Simulation summary

tetragonal SnBe<sub>2</sub>SiAs<sub>4</sub> (space group I-4) / r²SCAN / cell volume per atom: 20.6 A^3/atom
hexagonal Al<sub>2</sub>Zn<sub>12</sub>LiCs (space group P-62m) / r2SCAN+rVV10 / cell volume per atom: 18.0 A^3/atom
rhombohedral lead metaborate (space group R3c) / r²SCAN / cell volume per atom: 12.7 A^3/atom
trigonal gallium telluride (space group P-3m1) / r2SCAN+rVV10 / cell volume per atom: 30.4 A^3/atom [expt.: GaTe (C2/m): volume 29.94 Å³/atom (diffraction)]